{"compound": "Hg3Zn2Te5", "space_group": "R3m", "system": "(11-20) surface, 4.5 Å film", "method": "HSE", "surface energy γ [J/m2]": 0.12}
{"compound": "Ta4GaTeSe3S4", "space_group": "R3m, no. 160", "method": "PET-MAD-S 1.6 (machine-learned potential)", "bulk modulus B [GPa]": 63}
{"compound": "intermetallic Mo2Fe", "space_group": "Fmmm, no. 69", "method": "GGA-PBEsol", "remark": "doubtful: the cells may differ in a second way, such as a distortion that only some of them made, so their differences needn't come from the stated change", "atomic volume [Å3/atom]": 13.5}
{"compound": "NaBS2", "space_group": "R-3c, no. 167", "system": "As_{S} (2-fold site), 1-in-24 replacement", "method": "r²SCAN", "substitutional energy [eV]": 2.69}
{"compound": "Ge", "space_group": "P43212", "method": "r²SCAN", "unit-cell edge length a [angstrom]": 5.949, "c-axis lattice parameter [angstrom]": 7.087, "measured": "a = 5.93, c = 6.98 Å (γ-Ge, tetragonal, decompressed from β-Ge)"}
{"compound": "In6AlP2As5", "space_group": "Cm, no. 8", "system": "neutral Al_{P} (next to 4 In), relative to the pure elements, supercell of 42 atoms", "method": "r2SCAN+D4", "E_f [eV]": 2.86}
{"compound": "LaPSe", "space_group": "Pnma", "method": "GGA-PBEsol", "mh* (harmonic average over directions) [m0]": 3.979}
{"compound": "Sc4CN", "space_group": "P2/m", "system": "neutral Sc vacancy (next to 1 C and 2 N), 24-atom cell, from the pure elements", "method": "r2SCAN+D3(BJ)", "E_f [eV]": 3.30}
{"compound": "intermetallic Ca3Co4Ga2", "space_group": "C2/m, no. 12", "system": "(010) slab, 6.1 Å thick film", "method": "GGA-PBEsol", "magnetization M [μB/atom]": 0.41}
{"compound": "HfZr2NbN4 (hafnium zirconium niobium nitride)", "space_group": "R-3m, no. 166", "system": "(11-20) slab, 8.0 Å thick film", "method": "r²SCAN", "density of states within about 0.2 eV of the Fermi energy [states/eV per atom]": 0.558}
{"compound": "intermetallic Ti2Ni2AlBi", "space_group": "I-42d, no. 122", "method": "HSE", "calculated largest energy gap near the Fermi level [eV]": 0.684, "calculated highest occupied to lowest unoccupied eigenvalue gap [eV]": 0.684}
{"compound": "Zr2N2Se", "space_group": "P63/mmc, no. 194", "system": "P_{N}, 1-in-16 replacement", "method": "DD-r2SCANH", "calculated largest energy gap near the Fermi level [eV]": 0.817, "calculated highest occupied to lowest unoccupied eigenvalue gap [eV]": 0.817}
{"compound": "Sb2Te3", "space_group": "P-3m1, no. 164", "system": "ultrathin sheet, 1L nanosheet", "method": "rVV10", "ΔEf [eV/atom]": -0.03}
{"compound": "clinopyroxene CaFeGe2O6", "system": "(001) slab, 10.4 Å thick film", "method": "BLYP", "magnetization M [μB/atom]": 0.40}
{"compound": "rutile MgF2", "method": "r²SCAN", "atomic volume [Å3/atom]": 10.8, "measured": "volume 10.87 Å³/atom (diffraction)"}
{"compound": "CoB2SnO6", "space_group": "R-3", "system": "F substituting for O, 1 in 18", "method": "HSE", "calculated highest occupied to lowest unoccupied eigenvalue gap [eV]": 0.122, "total spin moment ms of the cell [Bohr magnetons]": 8, "max. atomic spin moment ms [Bohr magnetons]": 2.755}
{"compound": "HfTi4C5 (hafnium titanium carbide)", "space_group": "R-3m, no. 166", "system": "Zr_{Hf}, 1-in-4 replacement", "method": "r2SCAN+SOC", "density of states within about 0.4 eV of the Fermi energy [states/eV per atom]": 0.140}
{"compound": "HgZn2Te3", "space_group": "C2", "system": "neutral Hg-on-Te antisite (4-fold site), 24-atom cell", "method": "r²SCAN", "average outward relaxation of the first-neighbor shell around the defect [angstrom]": 0.409, "greatest distance moved by any host atom [angstrom]": 0.842}
{"compound": "BaAlGaO4 (barium aluminum gallium oxide)", "space_group": "P63, no. 173", "method": "HSE", "remark": "doubtful: the cell and its end members may not have kept one structure", "excess enthalpy over a mechanical mixture of P6322 BaAl2O4 and P6322 BaGa2O4 [meV atom⁻¹]": 1.675}
{"compound": "Mg2Y4MnCrB2", "space_group": "I4/mmm, no. 139", "method": "GGA-PBEsol", "magnetization M [μB/atom]": 0.44}
{"compound": "Sr2HfS4 (strontium hafnium sulfide)", "space_group": "Pbam, no. 55", "system": "(100) slab, 14.6 Å thick film", "method": "r²SCAN", "surface energy γ [J/m2]": 0.90}
{"compound": "TiWSi (titanium tungsten silicide)", "space_group": "Pnma, no. 62", "method": "DFT-LDA", "density of states within about 0.4 eV of the Fermi energy [states/eV per atom]": 0.485}
{"compound": "CoNi3Cu2", "space_group": "P4mm", "system": "(110) surface, 3.5 Å film", "method": "GGA-PBEsol", "remark": "doubtful", "DOS spin polarization near EF [%]": -68.18}
{"compound": "PbSbO2I", "space_group": "Cmcm, no. 63", "method": "MS0", "ΔEf [eV/atom]": -1.17}